| crystal | symmetry | system | lab value | functional | remark | result |
|---|---|---|---|---|---|---|
| C₄Ge₅Si₇ | P1 | neutral missing Si atom (site 1 of 7), 32-atom cell | - | DFT (r2SCAN) | - | density of electronic states g(E) within roughly 0.4 eV on either side of the Fermi level 0.139 states/eV per atom |
| tetragonal BaFe2As2 | I4/mmm | - | volume 20.43 Å³/atom (293 K, diffraction) | DFT (PBEsol) | - | mean atomic volume 19.1 Å3/atom |
| In₂OTi₆ | Fm3̄m | (111) surface, 9.5 Å film | - | DFT (r2SCAN) | - | surface energy per unit area 2.03 J m⁻² |
| GeHfO₃ | R3m | (112̄0) surface, 11.5 Å film | - | sX-LDA | - | conduction band minimum below the vacuum level 2.66 eV |
| LiMnNaS₂ | P1 | neutral Li antisite on the Na site, 30-atom cell | - | evGW0@r2SCAN | - | computed widest band gap in the vicinity of the Fermi level 4.410 eV; computed electronic gap between occupied and empty levels 4.410 eV |
| RhAuIn4 | - | (101) film, about 7 Å thick ({111} on the underlying cubic axes), with Ga for the outermost In | - | HISS+SOC | doubtful | density of electronic states g(E) within roughly 0.2 eV on either side of the Fermi level 0.505 states/eV per atom |
| Ag₃Co₄Ru | P1 | - | - | BEEF-vdW | - | density of electronic states g(E) within roughly 0.4 eV on either side of the Fermi level 1.007 states/eV per atom; spin polarisation near the Fermi level -53.05 %; largest atomic spin magnetic moment 1.718 μB |
| CoPdNi2 | P4/mmm | (110) surface, 9.1 Å film | - | hybrid DFT (HSE06) | doubtful: the run may have ended in a false, metastable or unconverged electronic or spin state | electron work function 4.47 eV |
| As₂S₂Se | - | ultrathin sheet | - | optB86b-vdW | - | VBM depth below vacuum 5.76 eV |
| Pt₃S₄Te₂ | C2/m | (010) surface, 11.3 Å film | - | DFT (r2SCAN) | - | density of electronic states g(E) within roughly 0.2 eV on either side of the Fermi level 0.385 states/eV per atom |
| Au₃Sb₂ | R3̄m | Ga at the Sb position, 1 in 14 | - | r2SCAN+SOC | doubtful: it includes the strain energy of another functional's geometry | energy of substitution -0.14 eV |
| Al₂Co₃Ir₂Ni | Pmmm | - | - | DFT (r2SCAN) | - | density of electronic states g(E) within roughly 0.4 eV on either side of the Fermi level 0.590 states/eV per atom; spin polarisation near the Fermi level -45.35 %; largest atomic spin magnetic moment 1.875 μB |
| CdGeN₂ | I4̄2d | Zn at the Cd position, 1 in 10 | - | DFT (r2SCAN) | - | energy of substitution -0.58 eV |
| AgInTe2 | I-42d | Al substituting for In, 10% Al | undoped AgInTe2 (chalcopyrite, I-42d): band gap 0.95 eV (thermal gap at 0 K) | MS0 | - | computed widest band gap in the vicinity of the Fermi level 0.421 eV; computed electronic gap between occupied and empty levels 0.421 eV |
| BaBiHgRb | F4̄3m | (110) surface, 8.9 Å film | - | DFT (r2SCAN) | - | surface energy per unit area 0.34 J m⁻² |
| AlPd₂SbZr₂ | I4̄2d | - | - | HISS+SOC | - | computed Eg 0.77 eV |
| Te₂W | P6̄m2 | ultrathin sheet, 3 layers | - | TASK | - | hole effective mass mh* harmonically averaged over directions 0.370 m0 |
| Al₂In₂N₅Sc | Cm | - | - | hybrid DFT (HSE06) | - | mean atomic volume 13.0 Å3/atom |
| Hf₂N₃Sc₂ | C2/m | (001) surface, 10.8 Å film | - | DFT (LDA) | - | density of electronic states g(E) within roughly 0.2 eV on either side of the Fermi level 0.405 states/eV per atom |
| Fe5WSi4 | P4/mmm | - | - | hybrid DFT (HSE06) | - | computed Eg 0.00 eV |
| Ag₄Cu₄PtRu₅ | P1̄ | - | - | HSEsol | doubtful: it includes the strain energy of another functional's geometry | ΔH_mix relative to Pt₃Ag₂Cu₂ (C2/m) and Ru₃Ag₂Cu₂ (C2/m) 11.81 meV/atom |
| Cd₂Mg₂Se₃Te | R3m | (112̄0) surface, 6.5 Å film | - | r2SCAN+D3(BJ)-ATM | - | VBM depth below vacuum 5.82 eV |
| Ir₄Ni | R3̄m | (101̄1) surface, 9.3 Å film | - | DFT (r2SCAN) | - | surface energy per unit area 2.99 J m⁻² |
| Mn₂O₈SnSr₂ | C2/m | (110) surface, 15.5 Å film | - | DFT (r2SCAN) | - | conduction band minimum below the vacuum level 3.32 eV |